{"compound": "ordered Sn0.5Ge0.5O2", "space_group": "P-421m, No. 113", "method": "DFT-PBEsol", "a-axis length [Å]": 4.597, "c-axis lattice parameter [Å]": 6.110}
{"compound": "ScCu2InO4", "space_group": "P-3m1, No. 164", "method": "SevenNet-l3i5+D3(BJ) (machine-learned potential)", "B0 [GPa]": 135}
{"compound": "Sc3GaAlN5", "space_group": "I4mm, No. 107", "method": "LDA (VWN)", "calculated band gap [eV]": 0.24}
{"compound": "Al5In3Ga4Te2Se10", "system": "two-dimensional crystal", "method": "DFT-r2SCAN", "remark": "doubtful: it includes the strain energy of another functional's geometry", "ΔHf [eV per atom]": -0.67}
{"compound": "Mg7ZnS6SeTe", "space_group": "Cm, No. 8", "method": "DFT-PBEsol", "electron band mass [m₀]": 0.23}
{"compound": "SnO2", "space_group": "P3221", "system": "(0001) surface, 10.6 Å film", "method": "r²SCAN+rVV10", "electron affinity χ [eV]": 5.71, "lab value": "SnO2 (P42/mnm): electron affinity 4.9 eV"}
{"compound": "Y2GaInN4", "space_group": "R-3m, No. 166", "system": "(11-20) facet, thickness t = 6.7 Å", "method": "DFT-r2SCAN", "ionization potential (IP) [eV]": 3.64}
{"compound": "TeO2", "space_group": "P43212, No. 96", "system": "(001) facet, thickness t = 7.4 Å", "method": "MACE-MPA-0 (machine-learned potential)", "specific surface energy [J m-2]": 0.21}
{"compound": "FeAl2B6", "space_group": "R-3m", "method": "DFT-PBEsol", "density of states N(E) averaged over approximately EF ± 0.4 eV [states/eV per atom]": 0.201, "degree of spin polarisation around EF [%]": 28.16, "highest spin moment of any atom [Bohr magnetons]": 1.934}
{"compound": "Hf2TiS3Se3", "space_group": "Cm, No. 8", "method": "vdW-DF", "calculated direct band gap [eV]": 0.399}
{"compound": "ScCu2N2Cl", "space_group": "P-6m2, No. 187", "system": "(11-20) facet, thickness t = 6.3 Å", "method": "DFT-r2SCAN", "specific surface energy [J m-2]": 0.59}
{"compound": "TaMoN2", "system": "(10-10) slab, thickness of about 7 Å, with substitution of the outermost N by As", "method": "DFT-PBEsol", "average nearest-neighbor distance ⟨dNN⟩ [Å]": 2.210, "geometric thickness (center to center of the outermost atoms) [Å]": 8.314, "minimum distance d_min from a substitution site to any atom in the rest of the slab [Å]": 2.670}
{"compound": "Co2PtAl", "space_group": "I4/mmm, No. 139", "method": "EAM (force field)", "B0 [GPa]": 175}
{"compound": "hcp Ag", "space_group": "P63/mmc", "system": "(11-20) surface, 4.4 Å film", "method": "SCC-DFTB (tight binding)", "density of states N(E) averaged over approximately EF ± 0.2 eV [states/eV per atom]": 0.363}
{"compound": "Sr2H3I", "space_group": "P-3m1, No. 164", "method": "PBE+D4", "calculated width of the largest electronic gap close to EF [eV]": 2.151, "calculated occupied-unoccupied gap [eV]": 2.151}
{"compound": "orthorhombic OsB2", "space_group": "Pmmn", "system": "(100) surface, 4.3 Å film", "method": "DFT-PBE", "calculated band gap [eV]": 0.00, "lab value": "bulk OsB2 (orthorhombic, Pmmn): band gap 0 eV (metallic, no gap)"}